| compound | symmetry | case | functional | computed VBM–CBM gap [eV] | experiment |
|---|---|---|---|---|---|
| Mg2CdZnO4 | Amm2 | (010) surface, 16.0 Å film | HSE06@PBE | 2.5 | - |
| ZrN | - | (10-10) film, about 8 Å thick, with C for the outermost N | DFT-LDA | 0.0 | - |
| Sr2TiSnO6 | Fm-3m | - | r2SCAN meta-GGA | 3.5 | - |
| ordered Sc₀.₈Al₀.₁Ga₀.₁N | No. 166 | - | HSEsol | 1.0 | - |
| Hf3S4Se2 | Cm | sheet, 1 layer | PBE0@PBE | 2.3 | - |
| ordered In₀.₅Ga₀.₅Sb(112̄0) surface | No. 156 | 8.9 Å thin film | GGA-PBEsol | 0.9 | bulk In0.5Ga0.5Sb (alloy, F-43m): band gap = 0.34 eV |
| Au2WS4 | P-42m | - | DFT-LDA | 0.7 | - |
| Al-Co-Cu compound Al₂CoCu | No. 123 | (110) slab, 8.0 Å thin film | GGA-PBEsol | 0.0 | - |
| Ge₃C(112̄0) surface | No. 186 | 9.1 Å thin film | GGA-PBEsol | 0.2 | - |
| ordered Ge₁.₅Si₁.₅N₄ | No. 166 | - | HSE03 | 2.7 | - |
| YScAlN₃ (yttrium scandium aluminum nitride) | No. 156 | (112̄0) slab, 6.4 Å thin film | GGA-PBEsol | 1.3 | - |
| GeSiO4 | C2221 | - | PBE0@PBE | 7.2 | - |
| cuprite (cuprous oxide) | - | - | HSE03 | 1.8 | band gap = 2.1 eV (direct) |
| CsI3 | Pnma | - | HSE06 hybrid DFT | 2.8 | band gap = 1.79 eV (single crystal) |
| Sb2Se2Te | - | sheet | HSE06 hybrid DFT | 1.2 | - |
| In₃P₂Sb(010) surface | No. 44 | 6.5 Å thin film | AM05 | 0.0 | - |
| CdPbO2 | P4mm | sheet, 1 layer | PBE0@PBE | 3.5 | - |
| Al2GaP3O12 | C2 | - | HSE06@PBE | 6.9 | - |
| HfSeTe | P3m1 | sheet, 3 layers | GGA-PBE | 0.0 | - |
| In2PAs | R3m | (11-20) surface, 10.7 Å film | GGA-PBE | 0.8 | - |
| ordered MgS₀.₅Se₀.₅(112̄0) surface | No. 166 | 7.5 Å thin film | HSE06@PBE | 2.5 | - |
| BiInSe₂Te | No. 160 | sheet, 3 ML | HSE06@PBE | 0.9 | - |
| PbSnBr₆ (lead tin bromide) | No. 146 | - | r2SCAN meta-GGA | 1.9 | - |
| In₂GaAs₃ (indium gallium arsenide) | No. 119 | (100) slab, 8.4 Å thin film | vdW-DF | 1.0 | - |
| hawleyite (cadmium sulfide) | - | (110) slab, 10.5 Å thin film | HSE06@PBE | 2.4 | bulk CdS (sphalerite, F-43m): band gap = 2.42 eV (298 K) |
| ordered In₀.₅Ga₀.₅As₀.₅Sb₀.₅(112̄0) surface | No. 156 | 8.6 Å thin film | B3LYP | 1.9 | - |
| W₂MoS₆ (tungsten molybdenum sulfide) | No. 8 | - | HSE06@PBE | 1.4 | - |
| Ti₂HfCN₂ | No. 139 | - | revPBE | 0.0 | - |
| tin dioxide(010) surface | No. 61 | 14.5 Å thin film | HSE03 | 2.8 | SnO2 (phase not stated): band gap = 3.5 eV (approximate value, undoped n-type) |
| anatase titanium dioxide(110) surface | No. 141 | 6.7 Å thin film | HSE06 hybrid DFT | 3.7 | bulk TiO2 (anatase, I41/amd): band gap = 3.2 eV |
| ordered PbSe₀.₇₅S₀.₂₅ | - | sheet | GGA-PBE | 1.3 | - |
| SnHfO₃ (tin hafnium oxide) | No. 148 | sheet, 1-layer | HSE06@PBE | 4.8 | - |